triclinic C₁₀H₁₀Br₂N₂ (space group P1̄, triclinic), P = 3 GPa by HSE06+D3(BJ) → mean electron effective mass 1.77 m_e
orthorhombic HgPbSe₄Sn₂ (space group Imma, orthorhombic), Imma atomic arrangement with 62% mixed pairs by SCAN (remark: doubtful) → density of states within about 0.4 eV of the Fermi level 0.262 states/eV per atom
tetragonal Mn₃W₅ (space group I4/mmm, tetragonal) by DFT (PBEsol) (remark: doubtful) → elastic constant C13 224.7 GPa, elastic constant C33 442.7 GPa, elastic constant C44 120.8 GPa, largest spin moment on one atom 0.805 μB, Poisson's ratio (Hill average) 0.334, longitudinal speed of sound in a polycrystal 5.218 km/s
tetragonal Fe₅Mn₂Ti (space group I4/mmm, tetragonal), +3% biaxial strain in (001), no Poisson relaxation by r2SCAN meta-GGA (remark: doubtful) → density of states within about 0.2 eV of the Fermi level 0.798 states/eV per atom, spin polarisation near the Fermi level -55.72 %, largest spin moment on one atom 3.723 μB, energy relative to the unstrained cell 18.36 meV/atom, mean in-plane stress, positive in tension 6.927 GPa
tetragonal AlNaSe₂ (space group I4̄2d, tetragonal) by optB86b-vdW (remark: doubtful: it includes the strain energy of another functional's geometry) → formation energy -1.05 eV/atom
Hf2ZrCo (space group Cmc21), -2.4% uniaxial strain along [100] by r2SCAN meta-GGA → longest distance from Zr to its first shell of neighbours 2.559 Å, mean transverse strain 0.815 %
rhombohedral ordered IrAsTe₀.₇₅Se₀.₂₅ (space group R3, rhombohedral) by DFT (PBEsol) → volume 19.1 Å³/atom
anatase (titanium(IV) oxide), -2% equibiaxial strain in (001) by GFN1-xTB (tight binding) → volume 10.1 Å³/atom; vs experiment: unstrained TiO2 (I41/amd): volume 11.36 Å³/atom (diffraction)